When NbAs [I41md] is calculated with DFT (PBE), the bulk modulus B is 163 GPa. Experimentally, NbAs (I41md) has a bulk modulus of 180 GPa (tetragonal, high-pressure XRD).
When Sr$_{2}$ZrSnO$_{6}$ [Pmm2] is calculated with rigid-ion Morse (force field) (remark: doubtful), the bulk modulus B is 168 GPa.
We ran PET-OMAD-S+D3(BJ) (machine-learned potential) on InGa3Se3S [P3m1] and found that its bulk modulus B is 39 GPa.
We ran MEAM (force field) on bcc Mg and found that its bulk modulus B is 37 GPa. In experiments on Mg (P63/mmc), the bulk modulus is 35.6 GPa (isothermal).
We ran r2SCAN meta-GGA on WRu$_{2}$Co [P4/mmm] and found that its bulk modulus B is 314 GPa.
When rocksalt LiCl is calculated with DFT (PBEsol), the bulk modulus B is 35 GPa. When LiCl (Fm-3m) is measured, the bulk modulus is 29.68 GPa (NaCl structure, ultrasonic).
When MgYLuGe$_{2}$ [Cmmm] is calculated with SevenNet-l3i5 (machine-learned potential), the bulk modulus B is 73 GPa.
We ran DFT (PBE) on Mg$_{3}$Hg [Pm$\bar{3}$m] and found that its bulk modulus B is 53 GPa.